DFT results

Crystal	Space group	System	Functional	Remark	Result	experiment
CrTi3C2N2	P3m1	lattice parameters set to CrMo3C2N2 values	MACE-MPA-0 (machine-learned potential)	-	K0 282 GPa	-
Fe2Co5Ni5	C2/m	-	PBEsol	without LO-TO splitting	highest-frequency Γ mode without LO–TO splitting 283 cm-1	-
scheelite-type strontium tungstate	-	shear strain of +4.5% between the [001] and [100] directions	r2SCAN	doubtful	mh* (harmonic average over directions) 2.521 mₑ	-
Pb3CdSe4	Amm2	at 2 GPa	r2SCAN+rVV10	-	lowest photon energy hν with α ≥ 10 μm⁻¹ 1.709 eV; spectral reflectance at 589 nm 48.06 %; optical constant n at 589 nm 4.927; optical constant n at 193 nm 1.078; k at 193 nm 1.901	-
Ga2Al4P5As	Cm	biaxially strained by +3% in the (001) plane	PET-OMAD-S+D3(BJ) (machine-learned potential)	-	volume 20.9 Å^3/atom	-
Pt5Ni7	P2	-	PBEsol	-	DOS within ~0.4 eV of EF 1.468 states/eV per atom; near-EF spin polarization -46.13 %; highest spin magnetic moment among all atomic sites 0.785 μB	-
Ta4AlSn	I422	-	LDA	-	enthalpy of formation 0.05 eV per atom	-
scheelite hafnium germanate	-	shear strain of +4.5% between the [110] and [001] directions	HSE06	-	theoretical bandgap 6.23 eV	-
LiYBr4	P2/m	uniaxially strained by +2% along [010]	r2SCAN+D3(BJ)	-	volume 29.3 Å^3/atom	-
Sr4Ru2CoNiSi4	P1	-	r2SCAN	-	theoretical bandgap 0.00 eV	-
BiAuF6	Fm-3m	-	TM	doubtful: it includes the strain energy of another functional's geometry	enthalpy of formation -1.62 eV per atom	-
ordered Sn0.5Si0.5C3	Amm2	uniaxially strained by +2% along [010]	rSCAN	doubtful: the k-mesh, or the interpolation on it, may be too coarse	spectral reflectance at 589 nm 12.57 %; optical constant n at 589 nm 1.460; k at 589 nm 0.793	-
NiAg2CuAl4	P3m1	-	r2SCAN-L	-	enthalpy of formation -0.15 eV per atom	-
CdCo3V4O12	Im-3	-	r2SCAN	-	enthalpy of formation -2.04 eV per atom	-
V4ZnC2As	P-6m2	-	LDA	-	DOS within ~0.2 eV of EF 0.529 states/eV per atom	-
Ca2AlBiO6	Fm-3m	-	HSE06	-	enthalpy of formation -2.23 eV per atom	-
Pb5CdSe3Te3	P3m1	-	HSE06	-	theoretical smallest valence-to-conduction band gap at the same k-point 1.012 eV	-
Hf2N2Se	P-3m1	-	optB86b-vdW	-	enthalpy of formation -1.83 eV per atom	-
Fe6AlGe	P-6m2	ferromagnetic order	PBEsol	-	lowest Γ-point phonon frequency excluding acoustic modes (imaginary reported as negative) 141.1 cm-1	-
Mn3Co4Pt3	P3m1	-	MACE-MPA-0 (machine-learned potential)	-	G_VRH 78.69 GPa; Hill Young's modulus EH 202.9 GPa; C11 311.4 GPa; C12 121.5 GPa; C13 76.71 GPa; C33 278.3 GPa	-
yttrium monoselenide (YSe)	Fm-3m	lattice parameters set to YPo values	PET-MAD-S 1.6 (machine-learned potential)	without LO-TO splitting	highest-frequency Γ mode without LO–TO splitting 101 cm-1	-
MnFeNi4Ga2	P4/mmm	+3% uniaxial strain along [001]	PBEsol+SOC	-	highest spin magnetic moment among all atomic sites 3.301 μB; magnitude of the largest atomic orbital magnetic moment 0.066 μB	-
Mg2Cd2S2TeSe	Pm	-	PBEsol	-	lowest photon energy hν with α ≥ 10 μm⁻¹ 3.062 eV; spectral reflectance at 589 nm 22.07 %; optical constant n at 589 nm 2.761; k at 589 nm 0.164; optical constant n at 193 nm 2.003; k at 193 nm 1.755	-
α-CV2	-	uniaxially strained by +1% along [100]	PBEsol	-	volume 10.7 Å^3/atom	unstrained CV2 (Pbcn): volume 10.99 Å³/atom (diffraction)
Cs2KSbF6	Fm-3m	-	LDA	-	theoretical bandgap 4.01 eV	-
ordered ZnS0.6Se0.4	R3m	uniaxially strained by -0.75% along [0001]	r2SCAN	-	volume 20.7 Å^3/atom	-
Mg2ZnAl	P63/mmc	-	HSE12	-	theoretical bandgap 0.00 eV	-
Ga3Al3As2Sb4	P3m1	-2.4% biaxial strain in the (10-10) plane	PET-OMat-S+D3(BJ) (machine-learned potential)	-	strain energy Es 11.11 meV/atom; average in-plane stress (σxx + σyy)/2 (tensile > 0) -2.778 GPa	-
W2VSnSe8	P3m1	-	rev-vdW-DF2	-	ρ_calc 7.380 g/cm³; average distance from each atom to its closest neighbor 2.583 Å; unit-cell parameter a 3.491 Å; cell length c 24.92 Å; mean distance d_avg of the 3 nearest atoms from the Se site 2.583 Å	-
PdCd	Pm-3m	-	r2SCAN	-	ρ_calc 10.71 g/cm³; average distance from each atom to its closest neighbor 2.804 Å; unit-cell parameter a 3.237 Å; mean distance d_avg of the 8 nearest atoms from the Cd site 2.804 Å	-
B2 RhGa	-	-	PBEsol	-	volume 13.6 Å^3/atom	volume 13.55 Å³/atom (diffraction)
AuAg	P4/nmm	-	r2SCAN	doubtful	average vF 10.50 10⁵ m/s	-